r2SCAN+rVV10 gives CuTb₈Ag₈Rb₁₅Cl₄₈ [#160] a volume of 30 A^3/atom. r2SCAN+U+rVV10 predicts that Cu(NO₃)₂ (cupric nitrate) [#36] has a volume of 13 A^3/atom. Experiment gives Cu(NO3)2 (Pmn21) a volume of 12.92 Å³/atom (diffraction). r2SCAN+rVV10 gives PbSr₃Se₄ [#63] a volume of 30 A^3/atom. r²SCAN gives Pt₄W [#87] a volume of 15 A^3/atom. r²SCAN predicts that NaIrO3 [R-3] has a volume of 13 A^3/atom. LAK gives Al₃Be₁₂Mg₁₂Si₂₂P₄₇ [#1] (nonmagnetic calculation) a volume of 19 A^3/atom. r²SCAN predicts that AlZn₅Mg₂OF₁₅ [#25] has a volume of 11 A^3/atom. r²SCAN gives Ta2MoSi [P42/n] a volume of 16 A^3/atom. r²SCAN gives IrReSi₂ [#4] a volume of 14 A^3/atom. r²SCAN predicts that Pt3GaGe5 [P3m1] has a volume of 18 A^3/atom. r²SCAN gives Be₃Cs₁₁Ge₄F₁₃ [#146] a volume of 26 A^3/atom. r²SCAN gives Hf₂GeB₂ [#194] a volume of 13 A^3/atom. HSEsol gives Ba₂₄Sb₇HB₈O₂₄ [#8] a volume of 24 A^3/atom. r²SCAN gives CdPtO₄H₂ [#12] a volume of 11 A^3/atom. r2SCAN+D4 gives Sc₂Te₃ (scandium sesquitelluride) [#166] a volume of 30 A^3/atom. Experiment gives Sc2Te3 (Fddd) a volume of 29.41 Å³/atom (298 K, diffraction). r²SCAN predicts that Zn7In2Te9 [P3m1] has a volume of 29 A^3/atom.